rVV10 run on InB2N3 (P6_3/m) finished: volume = 12 Å3/atom
DFT (r2SCAN) run on ilmenite-type NbLiO3 (R-3) finished: volume = 11 Å3/atom; vs measured: volume 11.26 Å³/atom (diffraction)
PET-OMAD-S (machine-learned potential) run on MoZr5N5 (molybdenum zirconium nitride) (C2/m) finished: volume = 12 Å3/atom
BEEF-vdW run on cubic ScB12, pressure: 4.5 GPa finished: volume = 8 Å3/atom; vs measured: ScB12 (Fm-3m) at ambient pressure: volume 7.80 Å³/atom (diffraction)
GAM run on ZnMg3CsPAs2 (Pmm2), (010) plane strained biaxially by -0.5% finished: volume = 26 Å3/atom
HSE06+D3 run on C4H20Al4Cl2P2O6 (P-1) finished: volume = 11 Å3/atom
DFT (PBEsol) run on rock-salt NbC (Fm-3m) finished: volume = 11 Å3/atom; vs measured: volume 11.16 Å³/atom (diffraction)
MACE-MPA-0 (machine-learned potential) run on Co2Pt intermetallic (P-3m1), (0001) plane strained biaxially by +1% finished: volume = 13 Å3/atom
PET-OMat-S (machine-learned potential) run on Ag2BiAlSe4 (silver bismuth aluminum selenide) (C2/m) finished: volume = 23 Å3/atom
PET-OMat-S (machine-learned potential) run on UFeSe3 (uranium iron selenide) (Cmcm) finished: volume = 19 Å3/atom
DFT (PBEsol) run on PbTlGeO3F (P-6m2), pressure: 10 GPa finished: volume = 17 Å3/atom
DFT (r2SCAN) run on Ga6PAs5 (Cm) finished: volume = 22 Å3/atom
DFT (LDA) run on Sn2GeSe6 (P-3m1) finished: volume = 23 Å3/atom
r2SCAN+D3(BJ) run on AuC2N3 (Cmcm) finished: volume = 14 Å3/atom
r2SCAN+D4 run on C2H7N3O2 (P-1), pressure: 4 GPa finished: volume = 7 Å3/atom; vs measured: C2H7N3O2 (P-1) at ambient pressure: volume 7.98 Å³/atom (293 K, diffraction)
DFT (PBEsol) run on InScZnO4 (indium scandium zinc oxide) (R3m) finished: volume = 13 Å3/atom
rVV10 run on HfSHCl (R3m) finished: volume = 17 Å3/atom
PET-OMat-S (machine-learned potential) run on Mo2IrAg2Pt3 intermetallic (Pmm2), uniaxial strain ε = -1% along [001] finished: volume = 16 Å3/atom
DFT (PBEsol) run on SbTeSe3 (P21/m) finished: volume = 29 Å3/atom
DFT (PBEsol) run on Ti2CoZn intermetallic (P4/mmm) finished: volume = 14 Å3/atom
PET-OMat-S (machine-learned potential) run on Y2MnZrS6 (yttrium manganese zirconium sulfide) (R3), (10-10) plane strained biaxially by -0.8% finished: volume = 23 Å3/atom
DFT (r2SCAN) run on Sc8AsP3Sb4 (I4/mmm) finished: volume = 22 Å3/atom
DFT (PBEsol) run on Mg6Zn3HgS2Te8 (Cm), +1% biaxial strain in the (100) plane finished: volume = 30 Å3/atom
DFT (PBEsol) run on V7Pt intermetallic (I4/mmm) finished: volume = 13 Å3/atom